GaIn2AsSb2 (space group P3m1, No. 156) (+0.75% biaxial strain in the (0001) plane) was studied in SevenNet-0+D3(BJ) (machine-learned potential), where its cell volume per atom equals 30.9 Å³ per atom. Within rSCAN, Cu2Au2ZrScMg2 (space group P-4m2, No. 115) (remark: doubtful: it includes the strain energy of another functional's geometry) is found to have a heat of formation of -0.46 eV per atom. Within HSE03, Zn5Pd (space group P-62m, No. 189) is found to have an electronic density of states near the Fermi level (within about 0.2 eV) of 0.233 states/eV per atom. RbKCs2S2 (space group P-4m2, No. 115) was studied in r2SCAN meta-GGA (remark: doubtful), where its reciprocal of the direction-averaged inverse hole effective mass equals 2.399 mₑ. AgPdLu2 (space group P4/mmm, No. 123) (+1.5% uniaxial strain along [110]) was studied in r2SCAN meta-GGA (remark: without LO-TO splitting), where its maximum zone-center phonon frequency (no LO-TO splitting) equals 127 cm⁻¹. Within DFT-LDA, GaCo3Sc2 (space group R-3m, No. 166) (-1% uniaxial strain along [1-100]) is found to have a cell volume per atom of 13.1 Å³ per atom. Within DFT (PBEsol), Mg2Cd3Se5 (space group I-4m2) (+1% biaxial strain in the (001) plane) is found to have a cell volume per atom of 27.4 Å³ per atom. Within HSE06 hybrid DFT, Na2Ga2O2SSe (space group Pm) (+2% biaxial strain in the (001) plane, other dimensions held) is found to have a theoretical E_gap of 3.46 eV. ZnAuZr2 (space group Pmm2, No. 25) was studied in PET-OMat-S (machine-learned potential) (remark: without LO-TO splitting), where its maximum zone-center phonon frequency (no LO-TO splitting) equals 203 cm⁻¹. Within HSE06 hybrid DFT, Y3MgN (space group Pm-3m, No. 221) is found to have an electronic density of states near the Fermi level (within about 0.2 eV) of 0.844 states/eV per atom. Within DFT (PBEsol), RbK4AgSb2 (space group R-3m) is found to have a stiffness matrix element C13 of 5.10 GPa, a stiffness matrix element C33 of 38.79 GPa, a stiffness matrix element C44 of 2.26 GPa and a Voigt-Reuss-Hill Poisson ratio ν_VRH of 0.332. CdZn3La2 (space group P-6m2, No. 187) was studied in r2SCAN meta-GGA, where its heat of formation equals -0.36 eV per atom. Within PET-OMAD-S (machine-learned potential), InCu4Y (space group F-43m, No. 216) is found to have a bulk modulus B of 102 GPa. Within HSE06 hybrid DFT, NiRh2CoLa2 (space group C2/m, No. 12) is found to have a theoretical E_gap of 0.00 eV. Within r2SCAN meta-GGA, SrZnO2 (space group R-3m) (+1.2% biaxial strain in the (0001) plane) is found to have a theoretical E_gap of 2.71 eV. Experimentally, SrZnO2 (Pnma) has a band gap of 3.95 eV (nanostructure, optical absorption edge). rhombohedral potassium niobate (space group R3m, No. 160) (+2% biaxial strain in the (0001) plane) was studied in r2SCAN meta-GGA, where its strain perpendicular to the (0001) plane equals -0.921 %. AlGaSb2 (space group Pmn21, No. 31) was studied in r2SCAN meta-GGA, where its theoretical smallest valence-to-conduction band gap at the same k-point equals 0.784 eV. Within DFT (PBEsol), AlGa2B3N2P4 (space group Cm, No. 8) is found to have a bulk modulus B of 140 GPa. Na2SnCl5F (space group Cm) was studied in r2SCAN meta-GGA, where its static dielectric constant κ equals 6.5. Within r2SCAN meta-GGA, Na2RbKSe2 (space group P4mm, No. 99) is found to have a theoretical smallest valence-to-conduction band gap at the same k-point of 2.643 eV. Within r2SCAN meta-GGA, CuIn (space group P63/mmc, No. 194) (at 5 GPa) is found to have a cell volume per atom of 17.7 Å³ per atom. Within r²SCAN+SOC, NbVWSi6 (space group Fmm2) is found to have a heat of formation of -0.36 eV per atom. sulfur mononitride (NS) (space group P21/c, No. 14) (at 1.5 GPa) was studied in PBEsol+D4, where its cell volume per atom equals 14.2 Å³ per atom. Within r2SCAN meta-GGA, Ti3TaO (space group Pm-3m) is found to have an electronic density of states near the Fermi level (within about 0.2 eV) of 0.535 states/eV per atom. Within r²SCAN-L, RuRh2 (space group Immm, No. 71) is found to have a theoretical E_gap of 0.00 eV. Si2CGe (space group P63mc) was studied in N12 (remark: without LO-TO splitting), where its maximum zone-center phonon frequency (no LO-TO splitting) equals 731 cm⁻¹. Y3Sb2Se (space group C2/m, No. 12) was studied in DFT-LDA, where its electronic density of states near the Fermi level (within about 0.4 eV) equals 0.315 states/eV per atom. Within EAM (force field), CuAu2Fe (space group P4/mmm, No. 123) is found to have a Hill shear modulus of 40.15 GPa, a Hill Young's modulus EH of 110.3 GPa, a stiffness matrix element C11 of 226.2 GPa, a stiffness matrix element C12 of 104.2 GPa, a stiffness matrix element C13 of 131.5 GPa and a stiffness matrix element C33 of 149.0 GPa. Within DFT (PBEsol), RbKSiF2Cl4 (space group Cm, No. 8) is found to have a CBM effective mass of 0.61 mₑ. Within DFT-LDA, AlGaMgSeSTe2 (space group P1, No. 1) (remark: doubtful: it includes the strain energy of another functional's geometry) is found to have a formation energy referenced to the P1 phases of MgGaAlSe2Te2 and MgGaAlS2Te2 of 0.644 meV atom⁻¹. Within r²SCAN+SOC, BiOsBa2O6 (space group R-3, No. 148) (remark: not the ground state) is found to have a highest spin magnetic moment among all atomic sites of 2.046 μ_B and a max. abs. orbital moment on a single atom of 0.082 μ_B. Within SevenNet-0+D3(BJ) (machine-learned potential), cesium tantalate (CsTaO3) (space group Cmmm, No. 65) is found to have a Hill shear modulus of 70.23 GPa, a Hill Young's modulus EH of 180.2 GPa, a Voigt-Reuss-Hill Poisson ratio ν_VRH of 0.283, a polycrystalline longitudinal sound velocity of 5.377 km s⁻¹, a transverse acoustic velocity vT in polycrystalline form of 2.959 km s⁻¹ and a Debye temperature ΘD from the average sound velocity of 398.3 K.